Compound, Symmetry, System, Theory, Remark, Result, experiment
CrFCl₂, Immm, "+2% biaxial strain in (001), no Poisson relaxation", DD-r2SCANH, -, largest spin moment on one atom 2.966 μB, -
K2RuI6, Fm-3m, -, SCAN+rVV10, -, largest spin moment on one atom 1.388 μB, -
Cs₂RuI₆, Fm3̄m, at the lattice parameters of Rb₂RuI₆, SCAN+rVV10, -, largest spin moment on one atom 1.415 μB, -
Sr₂NiWO₆ (strontium nickel tungstate), I4/m, -1% strain applied along the [001] axis, HSEsol, -, largest spin moment on one atom 1.724 μB, "Sr2NiWO6 (I4/m): ordered moment = 1.9 μB (for Ni, give or take 0.2, at 1.5 K, by neutron diffraction, on a powder)"
cubic barium plutonate, -, -, PBEsol+U, -, largest spin moment on one atom 4.202 μB, -
AgNiI4, C2, -, WC, -, largest spin moment on one atom 1.143 μB, -
Mn2N, Pnnm, "+2% biaxial strain in the (001) plane, other dimensions held", DFT-HSE06, -, largest spin moment on one atom 3.444 μB, "unstrained Mn2N (ξ-Fe2N type, Pbcn): ordered moment = 1.4 μB (for Mn, 230 K, neutron diffraction)"
alpha-oxygen, C2/m, -1.5% biaxial strain parallel to (100), rVV10+SOC, -, "largest spin moment on one atom 0.809 μB; largest orbital moment on one atom, in size 0.001 μB", -
CrS2, C2/m, on the lattice of TiS2, DFT-HSE06, -, largest spin moment on one atom 2.932 μB, -
Hf₂VS₄Te₂, P3m1, -, HSEsol, -, largest spin moment on one atom 1.786 μB, -
NiGeO₃, R32, -, r2SCAN+rVV10, -, largest spin moment on one atom 1.664 μB, -
VPtAl, P6₃/mmc, spins antiparallel between neighbouring (101̄0) planes, optPBE-vdW, doubtful, largest spin moment on one atom 0.674 μB, -
SrMnWO₆, P312, -, DFT-PBEsol, -, largest spin moment on one atom 2.704 μB; magnetocrystalline anisotropy (positive for an easy axis) 0.013 meV/atom; magnetocrystalline anisotropy per volume (positive for an easy axis) 0.151 MJ/m³; orbital moment of the most magnetic element -0.023 μB, -
Ta₃NbCo₈Ga₄, Pm3̄m, spins antiparallel between neighbouring (001) planes, DFT-PBEsol, -, largest spin moment on one atom 0.000 μB, -
Pd₉Ni₂Te, P4/mmm, -, DFT-HSE06, -, largest spin moment on one atom 1.449 μB, -
CrAg₃Se₄, P4̄3m, -, DFT-HSE06, -, largest spin moment on one atom 2.597 μB, -